- Sr2ScO4 (I4/mmm, No. 139): DFT (r2SCAN) density ρ 4.503 g/cm3, mean nearest-neighbour (NN) spacing 2.169 Å, unit-cell parameter a 4.068 Å, cell length c 12.67 Å, ⟨d⟩ from the Sc site to its 6 NNs 2.062 Å
- CoPtF6 (R-3, No. 148), -0.8% biaxial strain parallel to (10-10): hybrid DFT (HSE06) (remark: doubtful: two programs disagree under PBEsol) calculated VBM–CBM gap 3.70 eV
- ordered Sn0.5Si0.25Ge0.25 (Imm2, No. 44): GFN1-xTB (tight binding) aggregate compressional wave velocity VP 4.333 km/s, polycrystalline shear wave velocity 1.987 km/s, θD^el 219.8 K
- ScAuZn2 (Fm-3m): PET-OMAD-S (machine-learned potential) E_f -0.50 eV per atom
- NaICl2 (C2/c, No. 15), +1% biaxial strain parallel to (001): PBE0 calculated VBM–CBM gap 3.44 eV
- AuInSn (Ima2, No. 46): DFT (PBEsol) lowest optical phonon frequency at Γ (imaginary shown as negative) 20.22 1/cm
- Heusler MnIr2Al (Fm-3m): HISS calculated VBM–CBM gap 0.00 eV
- Cs2HgGeCl6 (Fm-3m, No. 225): DFT (r2SCAN) hole conductivity effective mass (directional harmonic mean) 0.497 m₀
- ordered Ge0.5Si4.5C (Pmm2, No. 25): revTPSS (remark: doubtful: it includes the strain energy of another functional's geometry) E_f 0.17 eV per atom
- Ti4RhPd (P4/mmm, No. 123), -3% biaxial strain parallel to (001): hybrid DFT (HSE06) calculated VBM–CBM gap 0.00 eV
- BaZn2O3 (Immm, No. 71): WC calculated VBM–CBM gap 1.58 eV
- Hf2SnBiSb2 (Cm, No. 8): hybrid DFT (HSE06) calculated VBM–CBM gap 0.00 eV
- AlWO4 (Cmmm): hybrid DFT (HSE06) mean density of states in a window of roughly ±0.2 eV centred on EF 0.048 states/eV per atom
- Ti3Ir2PdGaAl2 (Amm2): DFT (r2SCAN) density ρ 9.196 g/cm3, mean nearest-neighbour (NN) spacing 2.596 Å, unit-cell parameter a 3.025 Å, lattice parameter b 12.47 Å, cell length c 7.259 Å, ⟨d⟩ from the Pd site to its 11 NNs 2.703 Å
- MgHfN2 (R-3m, No. 166): WC (remark: doubtful: it includes the strain energy of another functional's geometry) E_f -1.55 eV per atom
- Tl3VSe4 (I-43m, No. 217), +4.5% biaxial strain parallel to (111): DFT (r2SCAN) εs 24.4
- GeSi3C3Sn (Cm, No. 8), +1% biaxial strain parallel to (010): DFT (r2SCAN) calculated min. direct gap 0.410 eV
- Sr2PdO4 (Cmmm): DFT (LDA) (remark: without LO-TO splitting) highest Γ-point phonon frequency 518 1/cm
- CuGa3P2Se2 (P-4m2): DFT (PBEsol) E_f -0.42 eV per atom
- Cs2BaMnBr6 (P-3m1, No. 164): hybrid DFT (HSE06) unit-cell parameter a 8.000 Å, cell length c 7.802 Å, density ρ 3.600 g/cm3, mean nearest-neighbour (NN) spacing 2.964 Å, average distance d_avg from Cs to the 9 nearest atoms 3.907 Å
- ordered GeS0.2Se0.4Te0.4 (R3m, No. 160), -1% biaxial strain parallel to (0001): PET-OMat-S (machine-learned potential) atomic volume 25.0 Å^3/atom
- Hf4SiP (I422, No. 97): DFT (PBEsol) E_f -0.95 eV per atom
- Mg3BN3 (P4/mmm, No. 123): r2SCANh atomic volume 10.6 Å^3/atom; vs measured: Mg3BN3 (P63/mmc): volume 12.46 Å³/atom (diffraction)
- MgAg2In (Fm-3m, No. 225): DFT (r2SCAN) calculated VBM–CBM gap 0.00 eV